Simulation summary

At the DFT-PBEsol level, Bi2ScAlO6 in I4/m shows a volume of 12 Å³/atom. According to DFT-PBEsol, the (010) surface of GeSiP2 in Cm (6.9 Å film) has an electron affinity of 4.7 eV. According to vdW-DF-cx, an atomically thin sheet of orthorhombic GeS (3 layers) has an electron affinity of 3.6 eV. Measurements on GeS (Pnma) find an electron affinity of 4.11 eV (photoemission ionisation energy minus band gap). According to PET-OMat-S+D3(BJ) (machine-learned potential), a sheet of MoWS4 in Cm (3 layers) has a cleavage energy of 0.5 J/m2. At the DFT-PBE level, orthorhombic CdMnS2 in Pmn2_1, #31 shows a mean electron effective mass of 0.10 m_e. At the DFT-PBE level, tetragonal FeNi4 in I4/m, #87 shows a lattice constant a of 5.593 Å and a lattice constant c of 3.538 Å. According to RPBE, the (110) surface of zinc-blende InSb in F-43m (9.1 Å film) has a calculated smallest direct gap of 1.042 eV. Measurements on bulk InSb (sphalerite, F-43m) find a band gap of 0.18 eV (at Γ). At the DFT-PBE level, neutral Vac_Ge in rhombohedral Sn3Ge3N8 in R3, #146 (28-atom cell) (remark: doubtful: the moment doesn't fit the electron count, so bands are partly filled on this k-mesh) shows a net spin moment of the cell of 2.79 μB and a largest spin moment on one atom of 0.469 μB. According to DFT-PBE, orthorhombic YAlSi in Cmcm, #63 has a formation energy of -0.6 eV/atom. At the SevenNet-l3i5 (machine-learned potential) level, a sheet of TiSnS4 in P2/m (1 layer) (remark: doubtful: it includes the strain energy of another functional's geometry) shows a formation energy of -0.8 eV/atom. According to MACE-MPA-0+D3(BJ) (machine-learned potential), neutral Vac_Cu in trigonal Cu2InGaO4 in P-3m1, #164 (32-atom cell, from the pure elements) has a formation energy of 0.8 eV. At the MACE-MPA-0 (machine-learned potential) level, monoclinic Co4Pt2Ni in C2/m, #12 shows a bulk modulus of 220 GPa.